According to EAM (force field), L10 NiFe (P4/mmm) (-1% biaxial strain in the (001) plane) (remark: without LO-TO splitting) has an ω_max(Γ) of 504 cm-1.
According to SevenNet-l3i5 (machine-learned potential), BaMgAs (I4/mmm, No. 139) (remark: without LO-TO splitting) has an ω_max(Γ) of 294 cm-1.
According to GGA-PBEsol, elpasolite-type Cs2AgInF6 (remark: without LO-TO splitting) has an ω_max(Γ) of 472 cm-1.
According to SevenNet-l3i5 (machine-learned potential), Na4H3F (P4/mmm, No. 123) (sheared by +0.75% between the [110] and [001] axes) (remark: without LO-TO splitting) has an ω_max(Γ) of 940 cm-1.
According to GGA-PBEsol, antifluorite Mg2Sn (Fm-3m) (remark: without LO-TO splitting) has an ω_max(Γ) of 218 cm-1. Experimentally, it has a highest zone-centre phonon of 221 cm⁻¹ (antifluorite, ceramic, 300 K, Raman spectroscopy).
At the PET-OMat-S (machine-learned potential) level, L12 TaCo3 (Pm-3m) (remark: without LO-TO splitting) shows an ω_max(Γ) of 245 cm-1.
According to SevenNet-l3i5 (machine-learned potential), BiTiO3 (R-3c, No. 167) (remark: without LO-TO splitting) has an ω_max(Γ) of 567 cm-1.
At the GGA-PBEsol level, In3AlP2Sb2 (R3m, No. 160) (remark: without LO-TO splitting) shows an ω_max(Γ) of 326 cm-1.